First-principles data

According to PET-OMat-S (machine-learned potential), ordered Hf0.6Zr0.4C (space group #12) (uniaxial ε_[001] = +1.6%, ε⊥ = 0) has an energy relative to the unstrained cell of 4.363 meV/atom and a uniaxial stress, positive in tension of 6.815 GPa.
At the GGA-PBEsol level, Mn2ZrTiO6 (space group R3) (+3.6% biaxial strain in the (0001) plane, other dimensions held) (remark: not the ground state) shows a largest spin moment on one atom of 4.017 μB and a mean in-plane stress, positive in tension of 11.73 GPa.
According to RPBE, SnGeSiN4 (space group #24) (remark: doubtful) has a hole mass (harmonic mean over directions) of 1.826 m_e.
According to PET-OMat-S (machine-learned potential), Cd3Se2Te (space group #156) (P3m1 ordering, 33% unlike pairs) has a volume of 32 Å³/atom.
When S (Fddd) is measured, the volume is 25.76 Å³/atom (298 K, diffraction). According to GGA-PBEsol, S (space group #221) has a volume of 16 Å³/atom.
According to rev-vdW-DF2, Sb2RhCoO6 (space group #99) has a density of states within about 0.2 eV of the Fermi level of 0.468 states/eV per atom.
At the GGA-PBEsol level, ordered Hf0.25Ti0.75O2 (space group #10) ((001) biaxial strain, ε = -0.5%) shows a longest distance from Hf to its first shell of neighbours of 2.084 Å and a strain normal to the (001) plane of 0.637 %.
At the GGA-PBE level, ZrP2 (space group #62) (uniaxial ε_[010] = +3%, ε⊥ = 0) shows a mean distance to the nearest neighbour of 2.624 Å, a shortest distance from Zr to its first shell of neighbours of 2.725 Å and a longest distance from Zr to its first shell of neighbours of 2.829 Å.
At the HSE06@PBE level, Li16Sb2N8O (space group #148) shows a calculated smallest direct gap of 3.604 eV.
According to GGA-PBE, Pb2TiSnO6 (space group #123) has an energy of formation of -1.8 eV/atom.
In experiments on unstrained HfSe2 (1T, P-3m1), the smallest direct gap is 2.02 eV (reflectivity). At the HSE level, 1T-HfSe2 (space group #164) ((0001) biaxial strain, ε = -3%) (remark: doubtful: the step to a band edge, which was taken from another method's bands, may not hold here) shows a calculated smallest direct gap of 1.679 eV.
In the lab, SnO (P4/nmm) shows a volume of 17.46 Å³/atom (diffraction). According to LDA, SnO (space group #31) (remark: doubtful: it relaxed to a cell whose proportions differ from the given one's by over 8%) has a volume of 17 Å³/atom.
At the PET-OMat-S (machine-learned potential) level, Sn2SbVO6 (space group Pmm2) (remark: without LO-TO splitting) shows a top optical phonon of 843 cm-1.
At the MACE-MPA-0 (machine-learned potential) level, PbZrO3 (space group #99) ((001) biaxial strain, ε = +0.75%) (remark: without LO-TO splitting) shows a top optical phonon of 546 cm-1.
According to Stillinger-Weber (force field), ordered Cd0.2Hg0.8Se (space group #119) has a volume of 28 Å³/atom.
According to GGA-PBE, a 2D sheet of MoS2 (isotropic in-plane strain of +4.5%) has a lowest optical phonon at the zone centre (negative if imaginary) of 260.2 cm⁻¹.